{"formula": "ZnNiSe₂", "sg": "#166", "case": "-2.4% (0001) biaxial strain", "xc": "PBEsol", "remark": "without LO-TO splitting", "highest Γ-point phonon frequency [cm⁻¹]": 231}
{"formula": "Cr₂W₂Ta", "sg": "#139", "xc": "MACE-MPA-0 (machine-learned potential)", "remark": "without LO-TO splitting", "highest Γ-point phonon frequency [cm⁻¹]": 256}
{"formula": "Cd3ZnSe2Te2", "sg": "P3m1", "xc": "Stillinger-Weber (force field)", "remark": "without LO-TO splitting", "highest Γ-point phonon frequency [cm⁻¹]": 270}
{"formula": "ordered In₀.₅Ga₀.₅Se", "case": "two-dimensional (2D) nanosheet", "xc": "PBE+D3(BJ)", "remark": "without LO-TO splitting", "highest Γ-point phonon frequency [cm⁻¹]": 273}
{"formula": "zinc-blende mercury selenide", "case": "-1.2% (111) biaxial strain", "xc": "PBEsol+D3(BJ)-ATM", "remark": "without LO-TO splitting", "highest Γ-point phonon frequency [cm⁻¹]": 139, "experiment": "unstrained HgSe (F-43m): highest zone-centre phonon = 132 cm⁻¹ (far-infrared reflectivity)"}
{"formula": "Ga₃In₃N₄Sb₂", "sg": "#156", "xc": "PET-OMat-S (machine-learned potential)", "remark": "without LO-TO splitting", "highest Γ-point phonon frequency [cm⁻¹]": 618}
{"formula": "TiOS", "sg": "#156", "xc": "rev-vdW-DF2", "remark": "without LO-TO splitting", "highest Γ-point phonon frequency [cm⁻¹]": 477}
{"formula": "B2 ZnY", "sg": "#221", "xc": "CHGNet 0.3.0 (machine-learned potential)", "remark": "without LO-TO splitting", "highest Γ-point phonon frequency [cm⁻¹]": 100}
{"formula": "CaHfO2S", "sg": "P4/mmm", "xc": "SevenNet-l3i5 (machine-learned potential)", "remark": "without LO-TO splitting", "highest Γ-point phonon frequency [cm⁻¹]": 487}
{"formula": "tetragonal LaC2", "sg": "I4/mmm", "case": "+1.6% uniaxial strain along [001]", "xc": "r2SCAN", "remark": "without LO-TO splitting", "highest Γ-point phonon frequency [cm⁻¹]": 1666}
{"formula": "BNbO₄", "sg": "#141", "xc": "PBEsol", "remark": "without LO-TO splitting", "highest Γ-point phonon frequency [cm⁻¹]": 976}
{"formula": "B2 iron monoaluminide", "case": "uniaxial strain ε = -1% along [001]", "xc": "MACE-MPA-0 (machine-learned potential)", "remark": "without LO-TO splitting", "highest Γ-point phonon frequency [cm⁻¹]": 299}
{"formula": "aluminum arsenide", "sg": "#186", "case": "in the AlP lattice", "xc": "MACE-MPA-0 (machine-learned potential)", "remark": "without LO-TO splitting", "highest Γ-point phonon frequency [cm⁻¹]": 377, "experiment": "unstrained AlAs (zinc blende, F-43m): highest zone-centre phonon = 363 cm⁻¹ (Raman)"}
{"formula": "TaSiC₂", "sg": "#156", "xc": "PET-OMat-S (machine-learned potential)", "remark": "without LO-TO splitting", "highest Γ-point phonon frequency [cm⁻¹]": 790}
{"formula": "CdSnPSb", "sg": "R3m", "xc": "PET-OMAD-S (machine-learned potential)", "remark": "without LO-TO splitting", "highest Γ-point phonon frequency [cm⁻¹]": 273}
{"formula": "GeWO₅", "sg": "#25", "xc": "CHGNet 0.3.0 (machine-learned potential)", "remark": "without LO-TO splitting", "highest Γ-point phonon frequency [cm⁻¹]": 963}